DFT results

HgZnS₂ in No. 8 / PBEsol / hole mass (harmonic mean over directions): 0.204 m_e
NaSr2AsCl2 in P-6m2 / PBEsol / formation energy: -1.6 eV/atom
NbWC in No. 156, under uniaxial strain of +0.5% in the [112̄0] direction / PET-OMAD-S (machine-learned potential) / energy relative to the unstrained cell: 0.233 meV/atom / uniaxial stress, positive in tension: 1.352 GPa
HfSnO₄ in No. 31 / SevenNet-0 (machine-learned potential) / volume: 13 Å³/atom
barium titanium trisulfide in No. 160 / LDA (remark: without LO-TO splitting) / highest zone-center phonon frequency: 351 cm-1; vs lab value: BaTiS3 (hexagonal room-temperature phase, P63cm): highest zone-centre phonon 385 cm⁻¹ (300 K, polarized Raman)
Cd4SSeTe2 in Pm, -1.2% biaxial strain in the (001) plane / PBEsol / longest distance from Cd to its first shell of neighbours: 2.803 Å / strain normal to the (001) plane: 1.329 %
B2 cobalt monoaluminide, under biaxial strain of +0.5% in the (001) plane / PBE / volume: 12 Å³/atom
Li7TaAs4 in C2/c / LDA / hole mass (harmonic mean over directions): 0.958 m_e
Zr₅Sn₃Se in No. 193, under biaxial strain of +0.8% in the (0001) plane / PET-OMAD-S (machine-learned potential) / energy relative to the unstrained cell: 1.996 meV/atom / mean in-plane stress, positive in tension: 1.883 GPa
SnSi₃CGe₃ in No. 8 / GFN1-xTB (tight binding) / elastic Debye temperature: 369.6 K
InGaO3 in R-3 / PBE / lattice constant a: 5.305 Å / lattice constant c: 14.31 Å / density: 6.642 g/cm³ / mean distance to the nearest neighbour: 2.013 Å / shortest distance from In to its first shell of neighbours: 2.134 Å / longest distance from In to its first shell of neighbours: 2.306 Å
lanthanum orthotantalate in No. 36 / PBE / computed band gap: 3.4 eV
Mn₃FePd₃Ni in No. 44, under uniaxial strain of -1.5% in the [100] direction / PBEsol (remark: not the ground state) / longest distance from Mn to its first shell of neighbours: 2.753 Å / mean transverse strain: 0.497 %
lead zirconate titanate 50/50 in No. 99 / PBEsol / lowest optical phonon at the zone centre (negative if imaginary): 40.03 cm⁻¹ / mean electronic relative permittivity: 6.536 / long-wavelength refractive index (mean over directions): 2.557 / birefringence (extraordinary less ordinary index): -0.083; vs lab value: PbZr0.5Ti0.5O3 (alloy, P4mm): refractive index 2.54 (film, ellipsometry at 633 nm); PbZr0.5Ti0.5O3 (perovskite, P4mm): electronic permittivity 5.64 (film, spectroscopic ellipsometry)
PbSiP₂ in No. 156, under biaxial strain of +0.8% in the (0001) plane / HSEsol / computed smallest direct gap: 1.449 eV
ScB₅N₆ in No. 156 / PBE+D3(BJ) / density: 2.410 g/cm³ / mean distance to the nearest neighbour: 1.552 Å / lattice constant a: 2.567 Å / lattice constant c: 22.10 Å / mean distance from the Sc site to its 3 nearest neighbours: 1.904 Å